DFT results

## MoCoTi (Imma)
DFT (PBEsol) results
theoretical band gap: 0.00 eV

## NiSi2 (Fm-3m)
DFT-LDA results
average volume per atom: 12.9 Å³/atom
lab value: volume = 13.17 Å³/atom (diffraction)

## Ga$_{4}$B$_{2}$As$_{3}$Sb$_{3}$ (P3m1)
DFT (PBEsol) results
average volume per atom: 22.4 Å³/atom

## TiPdGe (P-62m)
r2SCAN meta-GGA results
heat of formation: -0.71 eV/atom

## Pd$_{4}$Se (P-42$_{1}$c), -2% (001) biaxial strain
r2SCAN+SOC results
average volume per atom: 15.7 Å³/atom

## Zn$_{4}$Cu$_{3}$Ti (P4/mmm)
DFT (PBEsol) results
heat of formation: -0.11 eV/atom

## Ca$_{2}$SnO$_{4}$ (calcium orthostannate) (Pbam), pressure: 3 GPa
DFT-LDA results
theoretical band gap: 2.90 eV
lab value: Ca2SnO4 (Pbam) at ambient pressure: band gap = 5.05 eV

## Ba2PbF6 (Immm), -0.8% biaxial strain in the (010) plane
SevenNet-l3i5+D3(BJ) (machine-learned potential) results
remark: without LO-TO splitting
highest phonon wavenumber at q = 0 (without LO–TO splitting): 308 cm^-1

## RhNiAl2 (P4/mmm)
vdW-DF3-opt1 results
electronic DOS in a window of about ±0.2 eV centered on the Fermi energy: 0.419 states/eV per atom
avg. Fermi velocity v$_{F}$: 4.829 10⁵ m/s
ħω_p (directional average): 5.317 eV
intraband plasma frequency ω$_{p}$ (E ∥ ab): 5.370 eV
c-axis Drude plasma frequency: 5.210 eV
bulk resistivity × MFP, directional mean: 11.09 10⁻¹⁶ Ω m²

## GaInO$_{3}$ (Cmc2$_{1}$), +0.75% [100] uniaxial strain
r2SCAN+D3(BJ) results
average volume per atom: 12.3 Å³/atom
lab value: unstrained GaInO3 (P63/mmc): volume = 11.42 Å³/atom (diffraction)

## Cu$_{2}$AgPd$_{3}$ (P-3m1)
EAM (force field) results
average volume per atom: 14.3 Å³/atom

## Ga$_{4}$In$_{2}$AuAgLa$_{2}$ (C2)
DFT (PBEsol) results
wavenumber of the lowest-lying optical phonon at the Brillouin zone centre (negative if imaginary): 44.93 cm^-1

## ZnCuNiSc (F-43m)
DFT (PBEsol) results
K$_{0}$: 127 GPa

## ordered Cd$_{0.2}$Hg$_{0.6}$Zn$_{0.2}$S (R3m)
DFT (PBEsol) results
remark: without LO-TO splitting
highest phonon wavenumber at q = 0 (without LO–TO splitting): 318 cm^-1

## NbTiHf$_{2}$N (P4/mmm)
SevenNet-0 (machine-learned potential) results
heat of formation: -0.69 eV/atom

## Li4IClBr2 (I-4)
DFT-LDA results
heat of formation: -1.79 eV/atom

## HgBe7S5Se3 (P3m1)
r2SCAN meta-GGA results
remark: without LO-TO splitting
highest phonon wavenumber at q = 0 (without LO–TO splitting): 639 cm^-1

## Ir$_{2}$CaSiP (I4mm)
DFT (PBEsol) results
remark: without LO-TO splitting
highest phonon wavenumber at q = 0 (without LO–TO splitting): 479 cm^-1

## Mg2ZnO3 (I4/mmm), at 8 GPa
DFT (PBEsol) results
wavenumber of the lowest-lying optical phonon at the Brillouin zone centre (negative if imaginary): 167.3 cm^-1
lattice thermal conductivity (κ$_{xx}$ + κ$_{yy}$ + κ$_{zz}$)/3 at 300 K: 27.26 W/mK
phonon thermal conductivity κ$_{ph}$ in the plane normal to c at 300 K: 31.05 W/mK
average lattice thermal conductivity of the isotopically pure crystal at 300 K: 28.49 W/mK

## ordered In$_{0.8}$Al$_{0.2}$As$_{0.2}$Sb$_{0.8}$ (R3m)
AM05 results
heat of formation: -0.09 eV/atom

## CuCo$_{3}$Ca$_{2}$ (R-3m)
HSE06 hybrid DFT results
wavenumber of the lowest-lying optical phonon at the Brillouin zone centre (negative if imaginary): 109.1 cm^-1

## NbAs$_{2}$ (niobium diarsenide) (C2/m), (001) plane strained biaxially by +1.5%, remaining dimensions unchanged
DFT (PBEsol) results
theoretical band gap: 0.00 eV
lab value: unstrained NbAs2 (C2/m): band gap = 0 eV (a metal, no gap)

## PbCaSO$_{6}$ (P312)
HISS+SOC results
remark: doubtful
hole effective mass (harmonic mean over directions): 7.281 m_0

## MnCo2Al (Fm-3m)
HSE06 hybrid DFT results
remark: doubtful: the average over energy may be far from the value at the Fermi level itself, and can even change the other way
electronic DOS in a window of about ±0.2 eV centered on the Fermi energy: 0.429 states/eV per atom